DFT results

compound, space group, case, method, remark, result, expt.
chromium sulfide bromide, Pmmn, "sheet, 1-layer", LDA+U, -, net magnetic moment μ 1.00 Bohr magnetons per atom, -
(11-20)-oriented Cd3SeTe2 surface, P3m1, slab thickness = 6.7 Å, PW91, -, theoretical minimum direct band gap 1.541 eV, -
epsilon-gallium telluride, -, "sheet, 3 monolayers", GLLB-SC, -, theoretical minimum direct band gap 1.498 eV, "GaTe (P63/mmc): smallest direct gap 1.45 eV (film, optical transmission)"
(0 1 0)-oriented ordered Ta0.5Nb0.5P2 surface, Cm, slab thickness = 8.2 Å, PBE, -, nearest-neighbor distance averaged over all atoms 2.414 angstrom; z_max − z_min of the slab's atomic positions 6.709 angstrom; shortest nearest-neighbor distance 2.182 angstrom, -
VZrCN, P3m1, -, PBEsol, -, lattice parameter along the a axis 2.967 angstrom; lattice parameter c 5.548 angstrom; density 6.602 g/cm³; nearest-neighbor distance averaged over all atoms 2.153 angstrom; average nearest-neighbor distance around V (CN = 6) 2.115 angstrom, -
NbN, -, "(10-10) film, about 10 Å thick, with Mo for the outermost Nb", PBEsol, -, theoretical band gap 0.00 eV, -
Si3C, R3m, -, MEAM (force field), doubtful: it relaxed to a cell whose proportions differ from the given one's by over 8%, atomic volume 15.3 Å³ per atom, -
In3Al3SbP2As3, P31m, "(10-10) surface, 18.6 Å film", HSE06@PBE, -, theoretical band gap 1.65 eV, -
ordered Mg0.5Zn2.5Al2N4, C2, -, PET-OMAD-S+D3(BJ) (machine-learned potential), -, atomic volume 12.0 Å³ per atom, -
InGa2Al3As4P2, P1, -, GFN1-xTB (tight binding), -, atomic volume 22.7 Å³ per atom, -
Ga3PAs2, P3m1, -, PBE, -, atomic volume 23.1 Å³ per atom, -
ScGaO3, Cm, "Cd_{Sc} (6-fold site), substituted fraction x = 1/6", r²SCAN+D3(BJ)-ATM, -, total spin magnetic moment of the cell 1 μ_B; largest local spin magnetic moment μ_spin 0.226 μ_B, -
(11-20)-oriented ordered In0.5Al0.5N surface, R3m, slab thickness = 5.0 Å, LDA, doubtful: it includes the strain energy of another functional's geometry, surface energy γ 1.96 J m⁻², -
diamond-cubic Ge, Fd-3m, -, AM05, -, Voigt-Reuss-Hill Poisson ratio ν_VRH 0.211; polycrystalline longitudinal sound velocity 4.968 km s⁻¹; polycrystalline transverse sound velocity 3.006 km s⁻¹; Debye temperature derived from elastic moduli 346.6 K, "Poisson's ratio 0.207 (isotropic average of measured elastic constants), longitudinal speed of sound 5.4 km/s, transverse speed of sound 3.26 km/s, Debye temperature 374 K (pure)"
InSbSeTe2, R3m, -, revPBE+D3, doubtful: it includes the strain energy of another functional's geometry, enthalpy of formation -0.31 eV/atom, -
wurtzite InN, P63mc, "(11-20) surface, 7.2 Å film", PBE, -, VBM depth below vacuum 5.33 eV, -
(10-10)-oriented ordered Mg0.5Cd0.5Se surface, P63mc, slab thickness = 11.2 Å, RPBE, doubtful: it includes the strain energy of another functional's geometry, surface energy γ 0.39 J m⁻², -
tantalum disulfide, R-3m, -, vdW-DF-C09, -, density of electronic states g(E) within roughly 0.4 eV on either side of the Fermi level 0.442 states/eV per atom, -
Ti2VCN2, P3m1, "(11-20) surface, 4.4 Å film", LDA, -, density of electronic states g(E) within roughly 0.2 eV on either side of the Fermi level 0.556 states/eV per atom, -
Y2TaNbO8, C2, -, MACE-MPA-0+D3(BJ) (machine-learned potential), -, bulk modulus B 151 GPa, -
lanthanum yttrium oxide, P3m1, "N_{O} (site 7 of 9), x_N = 11.1%", SCAN, doubtful, total spin magnetic moment of the cell 1 μ_B; largest local spin magnetic moment μ_spin 0.297 μ_B, -
γ-InSe, R3m, "sheet, 3 layers", r2SCAN, -, electron affinity 4.51 eV, "InSe (layered, R3m): electron affinity 4.45 eV (few layers)"
HfSn3O8, P2/m, "neutral Li interstitial, 24-atom cell", PBE, -, greatest distance moved by any host atom 0.233 angstrom, -
In2CO, P-6m2, -, revPBE+D3(BJ), -, density of electronic states g(E) within roughly 0.4 eV on either side of the Fermi level 0.092 states/eV per atom, -